Calculated properties

crystal & space group & system & method & result & experiment \\
\hline
LaIrO5 & P-1 & (110) surface & r²SCAN & adsorption energy of whole H2 in r2SCAN -0.11 eV & - \\
Bi1 Ca3 Cs1 O16 Ta2 Ti3 & P$\bar{1}$ & - & r²SCAN & volume 13.2 Å³ per atom & - \\
Cu1 La1 Se3 Sr1 & Pnma & - & a learned potential, on slabs that it relaxed and DFT didn't & mean surface energy of the equilibrium shape, from slabs that a learned potential relaxed and DFT didn't 0.66 J/m²; share of the equilibrium shape on its main form of face, from slabs that a learned potential relaxed and DFT didn't 40 %; flatness of the equilibrium shape, from slabs that a learned potential relaxed and DFT didn't 1.24; elongation of the equilibrium shape, from slabs that a learned potential relaxed and DFT didn't 1.04; sphericity of the equilibrium shape, from slabs that a learned potential relaxed and DFT didn't 0.91 & - \\
In1 Pd2 Sr2 & C2/c & - & r2SCAN+rVV10 & volume 25.2 Å³ per atom & volume 25.54 Å³/atom (diffraction) \\
Rb4CaF6 & R-3c & - & r2SCAN+rVV10 & shear modulus 16 GPa; Young's modulus 42 GPa & - \\
Cs3Cu8Sb4 & C2/m & - & vdW-DF3-opt2 & density 5.87 g/cm³; energy above competing phases 80 meV/atom; states at Fermi level 0.32 per eV per atom & - \\
Cr1 F6 Na1 & Pnma & - & r2SCAN+U+rVV10 & volume 12.6 Å³ per atom & - \\
ReAl & P4/nmm & - & r²SCAN & bulk modulus 238 GPa & - \\
RbKTi4W10Bi2 & P4mm & no spin & r2SCAN+rVV10 & density 11.25 g/cm³; cohesive energy 6.23 eV/atom; states at Fermi level 0.605 per eV per atom & - \\
Ge1 Sc8 Te12 & P$\bar{3}$m1 & - & r2SCAN+rVV10 & shear modulus 27 GPa; Young's modulus 65 GPa & - \\
Gd12 In3 O24 Pb1(2$\bar{1}$$\bar{1}$3) surface & R$\bar{3}$ & - & r²SCAN & surface energy 1.15 J/m² & - \\
Al1 Re4 V2 W1 & I4/mmm & - & r²SCAN & density 15.39 g/cm³; energy above competing phases 3 meV/atom; cohesive energy 6.72 eV/atom; states at Fermi level 0.38 per eV per atom & - \\